First-principles data

PBEsol gives BSbO4 (P6422) an E_form of -1.50 eV atom⁻¹.
PBE gives BaF₆Rb₂Zn (P4/mmm, No. 123) an average electron effective mass of 0.58 m_0.
EAM (force field) predicts that FePtNi6 (Pmm2) (-1.5% biaxial strain in the (001) plane) has a strain energy of 4.350 meV per atom and a direction-averaged in-plane stress σip (positive for tension) of -4.250 GPa.
PET-OMat-S (machine-learned potential) predicts that Cl₂GdP₂Ta (R3̄m, No. 166) has a softest optical mode frequency at q = 0 (negative if unstable) of -103.9 cm⁻¹.
PET-OMat-S (machine-learned potential) gives gamma′-Fe4C (Pm-3m) (+2.4% uniaxial strain along [110]) a strain energy of 1.818 meV per atom and an applied uniaxial stress (σ > 0 for tension) of 2.194 GPa.
r2SCAN predicts that GeN₂Sn (I4̄2d, No. 122) has a unit-cell edge length a of 5.520 Å, a lattice parameter c of 7.590 Å, a crystallographic density Dx of 6.301 g/cm³, an average nearest-neighbour interatomic distance of 2.040 Å, a shortest center-to-vertex distance in the Ge coordination polyhedron of 1.869 Å and a longest Ge bond length in the first coordination shell of 1.869 Å.
LDA predicts that CaSnO2 (P4mm) (on the lattice of PbSnO2) has a computed VBM–CBM gap of 1.60 eV.
PBEsol predicts that Li8SnO6 (P63cm) has an average volume per atom of 9.9 Å³ per atom. Measurements on Li8SnO6 (R-3) find a volume of 8.77 Å³/atom (diffraction).
PBEsol predicts that α-Sn has a unit-cell edge length a of 6.537 Å, a crystallographic density Dx of 5.645 g/cm³ and an average nearest-neighbour interatomic distance of 2.831 Å. When it is measured, a = 6.49 Å (α (grey, cubic)) and the density is 5.8 g/cm³ (gray tin, diamond type).
PBE gives AsNbO₆Pb (P312, No. 149) a Debye temperature from elastic constants of 348.5 K.
PBE gives Fe₄IrPb₇ (Cm, No. 8) an average volume per atom of 22.9 Å³ per atom.
PBE gives GePbS₂ (Pmc2₁, No. 26) a computed VBM–CBM gap of 1.08 eV.
WC gives Al₂NiRu (P4/mmm, No. 123) (remark: without LO-TO splitting) a highest phonon wavenumber at q = 0 (without LO–TO splitting) of 391 cm⁻¹.
AM05 predicts that Hf5CN4 (I4/m) (remark: doubtful: it includes the strain energy of another functional's geometry) has an E_form of -1.86 eV atom⁻¹.
GFN1-xTB (tight binding) predicts that CoNi4Si10 (R-3m) has an average volume per atom of 14.6 Å³ per atom.
PBEsol predicts that C₂Si (P3m1, No. 156) (remark: without LO-TO splitting) has a highest phonon wavenumber at q = 0 (without LO–TO splitting) of 1118 cm⁻¹.
r2SCAN gives a 2D sheet of Pt₂S₂Se₄Ti (uniaxial ε = +2% along the shortest lattice translation) (remark: doubtful) a conduction band minimum below the vacuum level of 4.99 eV.
r2SCAN gives BiO₄V (P4̄m2, No. 115) (constrained to the BiTaO₄ lattice) a net magnetic moment μ of 0.00 μB/atom.
r²SCAN+D4 predicts that Sb₂Te₃ (R3̄m, No. 166) has a softest optical mode frequency at q = 0 (negative if unstable) of 47.12 cm⁻¹.
CHGNet 0.3.0 (machine-learned potential) predicts that rutile O₂Ti (P4₂/mnm, No. 136) (P = 7.5 GPa) has an average volume per atom of 10.3 Å³ per atom. Experimentally, O2Ti (P42/mnm) at ambient pressure has a volume of 10.39 Å³/atom (300 K, diffraction).
optB88-vdW gives hexagonal GeSb₄Te₇ (remark: doubtful: it includes the strain energy of another functional's geometry) an E_form of -0.11 eV atom⁻¹. As measured, it has a formation enthalpy of -135.32 kJ/mol (layered tetradymite-like, 298 K, silver-saturated, extrapolated from 455-505 K, EMF of galvanic cells).
MACE-MPA-0 (machine-learned potential) predicts that LuNiPtSi₂ (I4mm, No. 107) has an E_form of -0.83 eV atom⁻¹.
PBEsol gives a sheet of WMoS4 (+2% uniaxial strain in its plane, at right angles to a shortest lattice vector) a resulting in-plane strain in the transverse direction of -0.405 %.
PBE predicts that InN₄SbSr₂ (C2/m, No. 12) (under biaxial strain of +1.5% in the (001) plane) has a strain energy of 4.027 meV per atom and a direction-averaged in-plane stress σip (positive for tension) of 2.901 GPa.